RhLiPb4 [I422] | PET-OMAD-S (machine-learned potential) | cell volume per atom 22.5 Å3/atom
TiVSi4 [Amm2] | DFT-PBE | cell volume per atom 13.7 Å3/atom
Ti3V2Si3 [P63/mcm] | PET-MAD-S 1.6 (machine-learned potential) | cell volume per atom 14.3 Å3/atom
YAgMg [P-62m] | SevenNet-l3i5 (machine-learned potential) (remark: doubtful: it relaxed to a cell whose proportions differ from the given one's by over 8%) | cell volume per atom 23.9 Å3/atom [observed: volume = 23.37 Å³/atom (diffraction)]
ordered Al0.75Ga0.25N [P-43m] | SevenNet-l3i5 (machine-learned potential) | cell volume per atom 10.9 Å3/atom
SnGeW2O10 [Pm] | SevenNet-0 (machine-learned potential) | cell volume per atom 18.2 Å3/atom
Nb4PBr [P4mm] | DFT-PBE | cell volume per atom 20.3 Å3/atom
chalcopyrite cadmium silicon arsenide | DFT-PBE | cell volume per atom 25.0 Å3/atom
BiIn2SbTe6 [Cm] | PBE+D3(BJ) | cell volume per atom 31.4 Å3/atom
alpha-SnO [P4/nmm] | vdW-DF (remark: doubtful: it relaxed to a cell whose proportions differ from the given one's by over 8%) | cell volume per atom 21.5 Å3/atom [observed: volume = 17.46 Å³/atom (diffraction)]
Mg4AsBrCl4 [Amm2] | DFT (r2SCAN) | cell volume per atom 25.4 Å3/atom
CdTlIn3As4Se [R3m] | DFT-PBE | cell volume per atom 30.2 Å3/atom
MgSnAs2 [R3m] | SevenNet-l3i5 (machine-learned potential) | cell volume per atom 28.5 Å3/atom
Bi2Sb2S3Te3 [Cm] | rev-vdW-DF2 | cell volume per atom 29.2 Å3/atom
TeSe [C2] | PET-OMAD-S (machine-learned potential) | cell volume per atom 27.8 Å3/atom
Ta2WMoSi8 [Cmm2] | PET-OMAD-S (machine-learned potential) | cell volume per atom 13.9 Å3/atom
LaTaO4 (lanthanum tantalate) [P2/c] | DFT (LDA) | cell volume per atom 13.2 Å3/atom [observed: LaTaO4 (Cmc21): volume = 13.63 Å³/atom (diffraction)]
ordered Sc0.5Al0.5N [P4/mmm] | DFT-PBEsol | cell volume per atom 9.9 Å3/atom
InAl3As3Sb [Cm] | MACE-MPA-0 (machine-learned potential) | cell volume per atom 26.2 Å3/atom
Al4N3F3 [C2] | PET-MAD-S 1.6+D3(BJ) (machine-learned potential) | cell volume per atom 9.6 Å3/atom
zincblende indium bismuthide | DFT-PBEsol | cell volume per atom 37.6 Å3/atom [observed: InBi (P4/nmm): volume = 29.88 Å³/atom (diffraction)]
LiGaTaS4 [Imma] | DFT-PBEsol | cell volume per atom 19.1 Å3/atom
CaAl2C2 [P2/m] | PET-MAD-S 1.6 (machine-learned potential) | cell volume per atom 14.6 Å3/atom
CdHgTe2 [P3m1] | DFT (r2SCAN) | cell volume per atom 35.5 Å3/atom